[BLYP] Mg3ZnN (Pm-3m) (remark: without LO-TO splitting): highest optical phonon frequency at Γ = 486 cm^-1
[PBE] Fe3NiP2 (Pmc21): largest single-site spin moment (m_max) = 2.030 μ_B
[r2SCAN+D3(BJ)] Ta2WMoS8 (Pmm2): mean atomic volume = 19 Å³ per atom
[PBE] tetragonal SrC2 (I4/mmm), +1.5% uniaxial strain along [110]: energy relative to the unstrained structure = 0.643 meV per atom, applied uniaxial stress (σ > 0 for tension) = 1.178 GPa
[optB88-vdW] B3 TiN (remark: without LO-TO splitting): highest optical phonon frequency at Γ = 552 cm^-1
[LDA] Ga4PAs3 (Amm2): hole eff. mass (directional harmonic avg.) = 0.096 m₀
[PBE] Li2S (Fm-3m), lattice parameters set to Li2Se values: CBM effective mass = 0.44 m₀
[PBE] WSTe (P63mc): calculated E_g (direct) = 1.521 eV
[PBEsol+D3(BJ)] Ba2ZnS3 (P-6): calculated E_g (direct) = 1.454 eV [lab value: Ba2ZnS3 (Pnma): band gap 3.18 eV (powder, optical absorption spectrum)]
[PW91] alpha-Zr (P63/mmc): calculated band gap = 0.0 eV [lab value: band gap 0 eV (hexagonal, a metal, no gap)]
[LDA] BiSbSTe2 (R3m): lowest ω_opt(Γ) (< 0 if imaginary) = 52.16 cm^-1
[rev-vdW-DF2] Ti2Nb2CoRu3 (Fmmm) (remark: doubtful): electronic density of states near the Fermi level (within about 0.2 eV) = 1.153 states/eV per atom
[mBJ] MgZn2O3 (P3m1): CBM effective mass = 0.42 m₀
[r2SCAN+rVV10] In2AlPSb2 (Imm2) (remark: doubtful: it includes the strain energy of another functional's geometry): formation energy = -0.2 eV per atom
[LDA] SnGe3SSe3 (Pm), at 1 gigapascals: mean atomic volume = 22 Å³ per atom
[SevenNet-l3i5 (machine-learned potential)] hcp Cu (P63/mmc), +1.5% biaxial strain in the (10-10) plane: mean atomic volume = 12 Å³ per atom [lab value: unstrained Cu (Fm-3m): volume 11.60 Å³/atom (diffraction)]
[PBE] rock-salt KF, (111) in-plane biaxial strain of +2.4%: low-frequency dielectric constant = 7 [lab value: unstrained KF (Fm-3m): static permittivity 5.46]
[rev-vdW-DF2] AlB2N3 (P3m1), at 2 GPa: mean atomic volume = 8 Å³ per atom
[PBEsol] Li2NF (P-6m2), at 10 gigapascals: unit-cell parameter a = 2.900 angstrom, c = 8.536 angstrom, ρ = 2.505 g/cm^3, average nearest-neighbor distance ⟨d_NN⟩ = 1.796 angstrom, shortest F–neighbor distance in the first coordination shell = 1.989 angstrom, maximum first-shell F–neighbour separation r_max = 2.061 angstrom
[PET-MAD-S 1.6+D3(BJ) (machine-learned potential)] Zn2PI (R3m): Voigt–Reuss–Hill shear modulus = 20.06 GPa, aggregate Young's modulus Y (VRH) = 51.09 GPa, C11 = 102.7 GPa, C12 = 33.37 GPa, C13 = 10.99 GPa, C33 = 50.64 GPa
[PET-OMat-S+D3(BJ) (machine-learned potential)] InOBr (Pmmn), [010] axis strained uniaxially by +4.5%: energy relative to the unstrained structure = 10.19 meV per atom, applied uniaxial stress (σ > 0 for tension) = 3.231 GPa
[PBEsol] Ta3Al2C3Si2 (R3m), (10-10) in-plane biaxial strain of +1.5%: mean atomic volume = 13 Å³ per atom
[LDA] 2H-MoTe2 (P63/mmc), at 1 gigapascals: mean atomic volume = 24 Å³ per atom [lab value: MoTe2 (P63/mmc) at ambient pressure: volume 24.96 Å³/atom (diffraction)]
[PBEsol] WSeTe, sheet, +4.8% biaxial strain in its plane (remark: doubtful): EA = 4.5 eV
[r²SCAN] CsLiTa2O6 (P4/mmm): mean atomic volume = 13 Å³ per atom
[PBE] SnSb2Te4, free-standing 2D crystal, isotropic in-plane strain of +3%: CBM effective mass = 0.10 m₀
[PBEsol] Li3BiAs2Cl2 (Fmm2), at 3 gigapascals: mean atomic volume = 19 Å³ per atom
[LDA] Pb2ZrTiO6 (Pmm2): calculated band gap = 2.2 eV
[HSE06@PBE] Hf2ZrS2Se4, free-standing 2D crystal, isotropic in-plane strain of +2%: calculated E_g (direct) = 1.889 eV
[PBEsol] VO2 (I4/mmm), moments aligned ferromagnetically: electronic density of states near the Fermi level (within about 0.4 eV) = 0.480 states/eV per atom, spin polarisation in the vicinity of the Fermi level = 52.44 %, largest single-site spin moment (m_max) = 0.709 μ_B
[PBEsol] SiGe (P21/m), (001) in-plane biaxial strain of +1%: mean atomic volume = 22 Å³ per atom
[non-SCC DFTB (tight binding)] beta-quartz SiO2, [1-100] axis strained uniaxially by -3%: mean atomic volume = 13 Å³ per atom [lab value: unstrained SiO2 (P6222): volume 13.23 Å³/atom (diffraction)]